First-principles data

Crystal  Space group  System  experimental value  Functional  Remark  Result
C4H6Cl10Si4  P-1  at 4 GPa  -  r2SCAN+rVV10  -  electron band mass 1.33 m_e
CoZrHfSi2  I-4m2  -  -  HSE06  -  density of electronic states g(E) within roughly 0.2 eV on either side of the Fermi level 0.421 states/eV per atom; spin polarization near EF 40.13 %; maximum site-projected spin moment 1.807 Bohr magnetons
calcium metavanadate  C2/m  biaxial ε∥ = +1.2%, (001) plane  -  AK13  -  computed E_gap 3.10 eV
Rb2SiH6  Fm-3m  -  -  PBEsol  -  volume 14.0 Å3/atom
Al2Ga3P4Sb  Imm2  biaxial ε∥ = +4.5%, (001) plane  -  HSE06  -  volume 23.0 Å3/atom
Al2Ru  Fddd  [010] axis strained uniaxially by +1.2%  unstrained Al2Ru (Fddd): band gap 0.3 eV (polycrystal, 95% dense, Arrhenius fit of resistivity above 500 K)  TASK  -  computed E_gap 0.26 eV
TiNbAs  P4/nmm  -  -  r2SCAN+SOC  -  formation energy per atom -0.55 eV/atom
Ag6CuCo5  Cmmm  -  -  HSE06  -  net spin moment 0.84 μB per atom
Ni7ZnAg2Ca2  Pm  -  -  MS-PBEl  doubtful: it includes the strain energy of another functional's geometry  formation energy per atom -0.03 eV/atom
carbon diselenide  P4_2/mnm  -  -  optB88-vdW  -  computed minimum direct band gap 2.054 eV
VMnSe3  P2_1/m  -  -  r2SCAN+rVV10  -  unit-cell edge length a 6.747 Å; unit cell dimension b 3.490 Å; c-axis lattice parameter 9.091 Å; crystal density 5.610 g/cm^3; mean nearest-neighbour (NN) spacing 2.480 Å; angle β between the conventional lattice vectors a and c 108.5 deg
Cd3Au4Ti2  P-3m1  -  -  PET-MAD-S 1.6 (machine-learned potential)  without LO-TO splitting  top zone-centre optical mode 174 cm-1
Ca2OS  Pmmn  -  -  r2SCAN  -  formation energy per atom -2.77 eV/atom
Ruddlesden-Popper Sr2SnO4  I4/mmm  -  -  HSE06  -  volume 14.8 Å3/atom
Cr2Sc2CSi2  C2/m  -  -  SevenNet-l3i5 (machine-learned potential)  doubtful: it relaxed to a cell whose proportions differ from the given one's by over 8%  minimum optical phonon frequency ω_min at the Γ point (imaginary modes negative) 130.5 cm-1
PtMo3B4  Pmmm  -  -  PBEsol  -  formation energy per atom -0.41 eV/atom